{"compound": "Nb2C", "space_group": "P-3m1, no. 164", "method": "DFT (r2SCAN)", "intrinsic resistivity at 300 K [μΩ-cm]": 23.0, "expt.": "Nb2C (hcp, P63/mmc): resistivity = 65 μΩ cm (298 K)"}
{"compound": "AlB2-type ZrB2", "space_group": "P6/mmm, no. 191", "method": "DFT (PBE)", "average volume per atom [Å³ per atom]": 10.3, "expt.": "volume = 10.18 Å³/atom (diffraction)"}
{"compound": "Nb2CSn MAX phase", "method": "MACE-MPA-0 (machine-learned potential)", "average volume per atom [Å³ per atom]": 16.1}
{"compound": "antifluorite K2Te", "method": "DFT (PBEsol)", "compression modulus [GPa]": 14}
{"compound": "Pt2Al3", "space_group": "P-3m1, no. 164", "method": "DFT (r2SCAN)", "average volume per atom [Å³ per atom]": 15.9}
{"compound": "ordered Sc0.5In0.5N", "space_group": "R-3m, no. 166", "method": "DFT (PBEsol)", "a-axis length [angstrom]": 3.246, "lattice parameter c [angstrom]": 15.54, "D_calc [g/cc]": 6.597, "mean nearest-neighbour distance [angstrom]": 2.260}
{"compound": "InAl2PAs2", "space_group": "P3m1, no. 156", "system": "under uniaxial strain of -2.25% in the [1-100] direction", "method": "HSE06@PBE", "computed energy gap [eV]": 1.30}
{"compound": "B2 ZnAu", "space_group": "Pm-3m, no. 221", "method": "DFT (PBEsol)", "DOS within ~0.2 eV of EF [states/eV per atom]": 0.233, "Fermi velocity averaged over the Fermi surface [10⁵ m/s]": 15.22, "Hill-averaged shear modulus GH [GPa]": 24.02, "Young's modulus E in the Hill approximation [GPa]": 68.23, "elastic tensor component C11 [GPa]": 149.7, "elastic tensor component C12 [GPa]": 139.4, "expt.": "C11 = 141.8 GPa (single crystal, ultrasonic pulse echo), C12 = 133.9 GPa (single crystal, experiment)"}
{"compound": "YAlN2", "space_group": "P3m1, no. 156", "method": "DFT (PBEsol)", "min. optical phonon freq. at Γ (imag. as negative) [cm⁻¹]": 169.9, "average high-frequency dielectric constant": 6.254, "lattice thermal conductivity (κxx + κyy + κzz)/3 at room temperature [W/mK]": 22.62, "κL perpendicular to c at room temperature [W/mK]": 24.18, "c-axis κ_lat at room temperature [W/mK]": 19.49, "Tr(κL)/3 at room temperature with zero isotopic mass variance [W/mK]": 22.62}
{"compound": "B3 BeTe", "system": "+3.6% equibiaxial strain in (110)", "method": "PBE+D4", "average volume per atom [Å³ per atom]": 23.2}
{"compound": "ScZn", "space_group": "Fd-3m, no. 227", "method": "DFT-LDA", "DOS within ~0.2 eV of EF [states/eV per atom]": 1.595, "Fermi velocity averaged over the Fermi surface [10⁵ m/s]": 1.879}
{"compound": "ZnHgSe2", "space_group": "P3m1", "method": "DFT (PBEsol)", "ΔEf [eV atom⁻¹]": -0.40}
{"compound": "rock-salt BaS", "space_group": "Fm-3m, no. 225", "system": "(111) plane strained biaxially by +1.5%, remaining dimensions unchanged", "method": "PBE0", "computed energy gap [eV]": 3.93, "expt.": "unstrained BaS (Fm-3m): band gap = 3.78 eV"}
{"compound": "CdCN2", "space_group": "R-3m, no. 166", "method": "DFT (PBEsol)", "remark": "doubtful", "lattice thermal conductivity (κxx + κyy + κzz)/3 at room temperature [W/mK]": 6.214, "c-axis κ_lat at room temperature [W/mK]": 7.852, "Tr(κL)/3 at room temperature with zero isotopic mass variance [W/mK]": 6.260}
{"compound": "β-cristobalite SiO2", "space_group": "I-42d, no. 122", "system": "-1.5% equibiaxial strain in (001)", "method": "HSE06@PBE", "computed smallest direct gap [eV]": 7.809, "expt.": "unstrained SiO2 (P42/mnm): optical gap = 8.75 eV (single crystal, 290 K, optical absorption threshold)"}
{"compound": "L11 PtCu", "space_group": "R-3m, no. 166", "system": "+2% equibiaxial strain in (0001)", "method": "DFT (PBE)", "Fermi velocity averaged over the Fermi surface [10⁵ m/s]": 6.509}
{"compound": "AlB2-type HfB2", "system": "under uniaxial strain of -1.6% in the [0001] direction", "method": "DFT (PBE)", "DOS within ~0.2 eV of EF [states/eV per atom]": 0.105, "energy difference ΔE with respect to the unstrained lattice [meV per atom]": 3.484, "σ_uniaxial (tensile > 0) [GPa]": -6.731}
{"compound": "B3 MgTe", "method": "PET-MAD-S 1.6 (machine-learned potential)", "average volume per atom [Å³ per atom]": 33.7, "expt.": "MgTe (P63mc): volume = 32.42 Å³/atom (diffraction)"}
{"compound": "ordered Zr0.25Hf0.75N", "space_group": "Pm-3m, no. 221", "method": "PW91", "average volume per atom [Å³ per atom]": 11.8}
{"compound": "δ-AuSn", "space_group": "P63/mmc", "system": "+0.8% biaxial strain in the (11-20) plane", "method": "DFT (PBEsol)", "a-axis length [angstrom]": 4.351, "lattice parameter c [angstrom]": 5.579, "D_calc [g/cc]": 11.57, "mean nearest-neighbour distance [angstrom]": 2.825, "min. Au–1NN distance [angstrom]": 2.789, "first-shell Au bond distance (max.) [angstrom]": 2.867, "expt.": "unstrained AuSn (NiAs (B8) type, P63/mmc): a = 4.323, c = 5.523 Å (powder, X-ray diffraction); unstrained AuSn (δ, NiAs type, P63/mmc): density = 11.74 g/cm³"}
{"compound": "NiCu2Pt", "space_group": "F-43m", "method": "DFT (PBEsol)", "net spin moment [μ_B/atom]": 0.12}
{"compound": "ordered Zr0.75Hf0.25", "space_group": "Pm-3m, no. 221", "method": "DFT (PBEsol)", "remark": "doubtful", "EPC constant λ": 1.211}
{"compound": "ordered GaP0.5Sb0.5", "space_group": "R-3m, no. 166", "method": "DFT (r2SCAN)", "ΔEf [eV atom⁻¹]": 0.01}
{"compound": "cristobalite-type BAsO4", "space_group": "I-4", "method": "HSE06+D3(BJ)", "computed energy gap [eV]": 6.39}
{"compound": "RuCu", "space_group": "P-6m2, no. 187", "method": "DFT-LDA", "average volume per atom [Å³ per atom]": 12.3}
{"compound": "tetragonal rutile SnO2", "system": "-0.5% equibiaxial strain in (001)", "method": "HSE03", "computed energy gap [eV]": 2.54, "expt.": "unstrained SnO2 (tetragonal, P42/mnm): band gap = 3.6 eV"}
{"compound": "Li4ClF3", "space_group": "Pm-3m, no. 221", "method": "LAK", "average volume per atom [Å³ per atom]": 10.5}
{"compound": "layered LiRhO2", "method": "DFT (PBEsol)", "Hill-averaged shear modulus GH [GPa]": 51.34, "Young's modulus E in the Hill approximation [GPa]": 136.3, "elastic tensor component C11 [GPa]": 261.1, "elastic tensor component C12 [GPa]": 122.7, "elastic tensor component C13 [GPa]": 76.74}
{"compound": "TiAl2", "space_group": "I4/mmm", "method": "DFT (r2SCAN)", "average volume per atom [Å³ per atom]": 16.0, "expt.": "TiAl2 (Cmmm): volume = 16.09 Å³/atom (diffraction)"}
{"compound": "rock-salt TiC", "space_group": "Fm-3m", "method": "DFT (PBEsol)", "ΔEf [eV atom⁻¹]": -0.93, "expt.": "formation enthalpy = -186 kJ/mol, or -0.964 eV/atom (298 K, calorimetry)"}
{"compound": "HfTa2CN2", "space_group": "P3m1", "system": "on the lattice of HfZr2CN2", "method": "DFT (r2SCAN)", "DOS within ~0.2 eV of EF [states/eV per atom]": 0.412}
{"compound": "TaMo3", "space_group": "Pm-3m, no. 221", "method": "AM05", "DOS within ~0.2 eV of EF [states/eV per atom]": 1.557, "Fermi velocity averaged over the Fermi surface [10⁵ m/s]": 3.363}